Compound	Symmetry	Method	Theoretical bandgap [eV]	measured
hafnium disulfide (HfS₂)	Pbca	hybrid DFT (HSE06)	2.09	HfS2 (1T, CdI2-type, P-3m1): band gap 1.99 eV (300 K, optical absorption)